DFT results

compound & space group & system & measured & functional & remark & result \\
\hline
SnInCu$_2$ & #26 & - & - & r²SCAN+SOC & doubtful: it includes the strain energy of another functional's geometry & formation enthalpy 0.05 eV per atom \\
Sc2GeO4 & R-3m & at 4.5 GPa & - & PET-MAD-S 1.6 (machine-learned potential) & - & cell volume per atom 12.2 Å^3/atom \\
BaCaTi2O6 & Pmm2 & - & - & HSE06 hybrid DFT & - & cell volume per atom 12.2 Å^3/atom \\
W$_5$AlTa$_4$ & #123 & (100) biaxial strain, ε = +1.2% & - & r2SCAN meta-GGA & - & cell volume per atom 16.7 Å^3/atom \\
C11H7AuIN & P-1 & at 4 GPa & - & r²SCAN+D3(BJ) & - & maximum first-shell H–neighbour separation r$_{max}$ 1.081 angstrom; relative change in volume ΔV/V$_0$ -17.46 % \\
Al4B2N2As3P & P1 & at 5 GPa & - & HSE06 hybrid DFT & - & theoretical E$_g$ (direct) 0.852 eV; median of the energy distribution of optical transitions 6.161 eV \\
Ti$_3$SrBa$_2$O$_9$ & #8 & [001], [100] shear strain component = +4.5% & - & DFT (PBEsol) & doubtful & orientationally averaged effective hole mass (harmonic average) 1.300 m₀ \\
In2Al3PAs4 & Imm2 & +1% biaxial strain in the (001) plane & - & HSE06 hybrid DFT & - & theoretical E$_g$ (direct) 1.895 eV \\
LiCuBi2O2S2 & P-4m2 & - & - & evGW0@r²SCAN & - & absorption edge at α = 10 μm⁻¹ 2.749 eV; optical reflectance for 589 nm light 27.92 %; refractive index at 589 nm 3.228; imaginary refractive index (589 nm) 0.193; refractive index at 193 nm 2.504; imaginary refractive index (193 nm) 2.023 \\
Ga$_3$Al$_2$N$_3$As$_2$ & #5 & (001) biaxial strain, ε$_∥$ = +3%, ε$_⊥$ = 0 & - & HSE06 hybrid DFT & - & theoretical bandgap 1.69 eV \\
NiVBaP$_2$ & #119 & - & - & PBEsol+SOC & - & magnetic moment 0.19 Bohr magnetons per atom \\
HgSe & P3221 & - & HgSe (sphalerite, F-43m): density = 8.25 g/cm³ & HSE06 hybrid DFT & - & a-axis lattice constant 4.524 angstrom; c 9.929 angstrom; volumetric mass density 7.914 g/cm3; average nearest-neighbor distance ⟨d$_{NN}$⟩ 2.494 angstrom; minimum distance from Hg to its nearest neighbors 2.494 angstrom; maximum first-shell Hg–neighbour separation r$_{max}$ 2.494 angstrom \\
Al$_5$Ru$_3$Ti & #44 & - & - & MS2 & - & mean density of states in a window of roughly ±0.2 eV centred on E$_F$ 0.422 states/eV per atom \\
TiNiAl & P63/mmc & on the lattice of TiPdAl & - & DFT (PBEsol) & - & mean density of states in a window of roughly ±0.2 eV centred on E$_F$ 0.752 states/eV per atom; isotropic shear modulus μ (Hill approximation) 36.39 GPa; Hill-averaged Young's modulus 96.61 GPa; C$_{11}$ 171.5 GPa; C$_{12}$ 63.23 GPa; C$_{13}$ 55.85 GPa \\
Al$_3$Pt$_2$U & #191 & - & - & HISS & not the ground state & theoretical bandgap 0.00 eV \\
Ni$_4$Pt$_2$FeMn & #25 & (001) biaxial strain, ε$_∥$ = +1.6%, ε$_⊥$ = 0 & - & BEEF-vdW & - & mean density of states in a window of roughly ±0.2 eV centred on E$_F$ 0.721 states/eV per atom; spin polarization near the Fermi level -38.70 %; max. atomic spin moment m$_s$ 3.515 Bohr magnetons \\
C10H16O5 & P1 & - & - & PET-OMAD-S+D3(BJ) (machine-learned potential) & doubtful: the cell isn't fully relaxed; without LO-TO splitting & ω$_{max}$(Γ) 3268 cm^-1 \\
LaCsSeTe & #160 & lattice parameters set to CsLaSTe values & - & HSE06 hybrid DFT & - & theoretical E$_g$ (direct) 2.740 eV \\
GaAl5SbAs5 & Pmm2 & +4.5% shear strain between [100] and [010] & - & PBEsol+D3(BJ) & - & orientationally averaged effective hole mass (harmonic average) 0.207 m₀ \\
InB$_3$SbAs$_3$ & #1 & - & - & DFT (PBEsol) & - & Debye characteristic temperature from elastic data 405.3 K \\
Mo$_2$C & #60 & (100) biaxial strain, ε = +1% & - & r2SCAN meta-GGA & - & cell volume per atom 12.5 Å^3/atom \\
Hf4InC2Bi & P-6m2 & - & - & r2SCAN meta-GGA & - & formation enthalpy -0.78 eV per atom \\
AlAgSe$_2$ & #72 & - & - & r2SCAN meta-GGA & - & formation enthalpy -0.68 eV per atom \\
CdGa$_5$Ba$_5$ & #187 & - & - & r2SCAN meta-GGA & - & formation enthalpy -0.46 eV per atom \\
ZrN & #189 & - & ZrN (Fm-3m): band gap = 0 eV (a metal, no gap) & r2SCAN meta-GGA & - & theoretical bandgap 0.00 eV \\
Ni$_2$SiO$_4$ & #227 & (001) biaxial strain, ε$_∥$ = +3%, ε$_⊥$ = 0 & - & rigid-ion Morse (force field) & - & ΔE vs. the undeformed cell 21.89 meV atom⁻¹; half-trace of the in-plane stress tensor (compression negative) 11.23 GPa \\
TiTe$_3$ & #11 & +3% [100] uniaxial strain & - & HSE06+D3(BJ) & - & theoretical bandgap 0.00 eV \\
InGa2AlAs4 & I-4 & - & - & HSE06 hybrid DFT & - & volumetric mass density 5.012 g/cm3; average nearest-neighbor distance ⟨d$_{NN}$⟩ 2.478 angstrom; a-axis lattice constant 5.778 angstrom; c 11.53 angstrom; average nearest-neighbor distance at the 4-coordinate As site 2.502 angstrom \\
BiZn$_4$Se$_2$Cl & #139 & - & - & SCAN+rVV10 & - & mean density of states in a window of roughly ±0.2 eV centred on E$_F$ 0.305 states/eV per atom \\
BiBaSe$_2$F & #129 & +1% [110] uniaxial strain & - & GLLB-SC & - & orientationally averaged effective hole mass (harmonic average) 0.328 m₀ \\
CaSn2Se3 & P-3m1 & - & - & r2SCAN meta-GGA & - & cell volume per atom 27.4 Å^3/atom \\
Co$_3$FeTi$_4$ & #139 & I4/mmm atomic arrangement with 50% mixed pairs & - & r2SCAN meta-GGA & - & magnetic moment 0.35 Bohr magnetons per atom \\